Calculated properties

rhombohedral Mn5S2Te3 [R3m, No. 160] was studied in r2SCAN (remark: not the ground state), where its maximum local spin moment equals 4.595 Bohr magnetons.
trigonal BaRhPO6 [P312, No. 149] was studied in r2SCAN, where its maximum local spin moment equals 0.957 Bohr magnetons.
Within v2-sregTM, BaIrF6 [R-3m] (-1.5% biaxial strain in the (11-20) plane) is found to have a maximum local spin moment of 0.731 Bohr magnetons.
InGaAlVAs4 [Pm] (+2.4% uniaxial strain along [100]) was studied in LDA, where its maximum local spin moment equals 2.242 Bohr magnetons.
CdVO3 [Cmcm] was studied in HISS, where its maximum local spin moment equals 0.786 Bohr magnetons.
rhombohedral MgVI4 [R-3m, No. 166] (+1.2% axial strain in the [11-20] direction) was studied in PBE0, where its maximum local spin moment equals 2.837 Bohr magnetons.
orthorhombic FeF4 [Cmmm, No. 65] was studied in rev-vdW-DF2 (remark: not the ground state), where its maximum local spin moment equals 3.188 Bohr magnetons.
Within HSE12, 1T-VS2 [P-3m1, No. 164] is found to have a maximum local spin moment of 1.186 Bohr magnetons.
Within HSE06, hexagonal VMoSe4 [P-6m2, No. 187] is found to have a maximum local spin moment of 1.252 Bohr magnetons.
When NiWO4 (P2/c) is measured, the ordered moment is 2.25 μB (for Ni, by neutron diffraction, on a single crystal). monoclinic NiWO4 [P2/c, No. 13] (ε_biax = +1.5% in the (010) plane, all other strains zero) was studied in SCAN+rVV10 (remark: not the ground state), where its maximum local spin moment equals 1.702 Bohr magnetons.
Within HSE06, SrReF6 [R-3] is found to have a maximum local spin moment of 1.810 Bohr magnetons.
BaSrCrTaO6 [F-43m] was studied in mBJ (remark: not the ground state), where its maximum local spin moment equals 2.698 Bohr magnetons.
monoclinic V2S3Se [Pm, No. 6] (in the Mo2S3Se lattice) was studied in r2SCAN+D3(BJ), where its maximum local spin moment equals 1.006 Bohr magnetons.
trigonal VMo3S2Se6 [P3m1, No. 156] was studied in r2SCAN+rVV10, where its maximum local spin moment equals 1.082 Bohr magnetons.
MnHgS2 [P3m1] was studied in r2SCAN, where its maximum local spin moment equals 4.456 Bohr magnetons.
monoclinic Sr2CrNbO6 [C2/m, No. 12] was studied in PBEsol (remark: not the ground state), where its maximum local spin moment equals 2.343 Bohr magnetons.
When NaNiO2 (monoclinic Jahn-Teller distorted layered structure, C2/m) is measured, the ordered moment is 1 μB (powder, for Ni, neutron diffraction). monoclinic NaNiO2 [P2_1/c, No. 14] was studied in HSE06, where its maximum local spin moment equals 0.894 Bohr magnetons.
cubic CaMnCr4Se8 [F-43m, No. 216] (-0.5% axial strain in the [111] direction) was studied in HLE16, where its maximum local spin moment equals 4.521 Bohr magnetons.
Within TASK, rhombohedral NiSc2SiO6 [R-3, No. 148] is found to have a maximum local spin moment of 1.726 Bohr magnetons.
Within HSE06, trigonal CsScMnCl6 [P312, No. 149] is found to have a maximum local spin moment of 4.630 Bohr magnetons.
orthorhombic Cs2VI3F [Immm, No. 71] (+2% axial strain in the [010] direction) was studied in r2SCAN, where its maximum local spin moment equals 2.454 Bohr magnetons, its strain energy equals 1.667 meV/atom and its uniaxial normal stress (compression negative) equals 0.702 GPa.
trigonal Sr2MnI6 [P-31m, No. 162] was studied in HLE17, where its maximum local spin moment equals 4.568 Bohr magnetons.
rhombohedral NiPtBr6 [R-3, No. 148] was studied in optB86b-vdW (remark: not the ground state), where its maximum local spin moment equals 1.221 Bohr magnetons.
Within r2SCAN+D3(BJ), tetragonal O [P4_2/mnm, No. 136] (P = 4.5 GPa) is found to have a maximum local spin moment of 0.657 Bohr magnetons.
Within r2SCAN, tetragonal Li3UO4 [I4/mmm, No. 139] (+3% axial strain in the [100] direction) is found to have a maximum local spin moment of 0.820 Bohr magnetons, a strain energy of 5.398 meV/atom and a uniaxial normal stress (compression negative) of 5.312 GPa.
trigonal CdHgMn2Te4 [P3m1, No. 156] was studied in TASK (remark: not the ground state), where its maximum local spin moment equals 4.586 Bohr magnetons.
Within PBEsol+SOC, monoclinic Ca5VO6 [C2/m, No. 12] (-2% axial strain in the [010] direction) (remark: not the ground state) is found to have a maximum local spin moment of 2.445 Bohr magnetons and a max. abs. orbital moment on a single atom of 0.038 Bohr magnetons.
Within r2SCAN+D3(BJ), monoclinic Mn2F3I [Cm, No. 8] (remark: not the ground state) is found to have a maximum local spin moment of 4.220 Bohr magnetons.
rhombohedral AlFeB2O6 [R-3, No. 148] was studied in r2SCAN (remark: not the ground state), where its maximum local spin moment equals 4.142 Bohr magnetons.
AgCuF6 [R-3] (-1.2% biaxial strain in the (11-20) plane) was studied in PBEsol, where its maximum local spin moment equals 0.634 Bohr magnetons, its strain energy equals 0.990 meV/atom and its mean biaxial stress (tension positive) equals -0.996 GPa.
rhombohedral Na3MnH6 [R-3, No. 148] was studied in AM05, where its maximum local spin moment equals 2.125 Bohr magnetons.
Within r2SCAN, Zr2Cu3Ga [R-3m] (remark: doubtful) is found to have a maximum local spin moment of 0.854 Bohr magnetons.